- GaInO3 (space group I4/mcm, #140), at 6 GPa: SevenNet-l3i5 (machine-learned potential) volume 10.7 Å³ per atom [measured: GaInO3 (P63/mmc) at ambient pressure: volume 11.42 Å³/atom (diffraction)]
- B2 CoFe (space group Pm-3m): GGA-PBEsol net magnetic moment 2.25 μB per atom [measured: saturation moment per atom 2.4 μB (nearly complete atomic order)]
- AgCuNi4Sn2 (space group R-3m, #166), +2.4% uniaxial strain along [1-100]: PET-OMat-S (machine-learned potential) energy relative to the unstrained cell -0.124 meV/atom, uniaxial stress, positive in tension -0.125 GPa
- AlNi3 (space group Fm-3m, #225): LDA mean Fermi velocity 3.254 10⁵ m/s
- Ca2MnO6Pb (space group I4/m, #87): GGA-PBEsol mean electron effective mass 0.39 electron masses
- GeO8Si2Zr (space group I-4, #82): MACE-MPA-0 (machine-learned potential) lowest optical phonon at the zone centre (negative if imaginary) -51.64 cm⁻¹
- MgZnO2 (space group R-3m), +2% biaxial strain in the (0001) plane: GW (G₀W₀@PBE) theoretical band gap 3.97 eV [measured: Mg0.5Zn0.5O (alloy): band gap 4.5 eV (film)]
- CrMnP (space group P4/nmm): GGA-PBE formation energy -0.41 eV per atom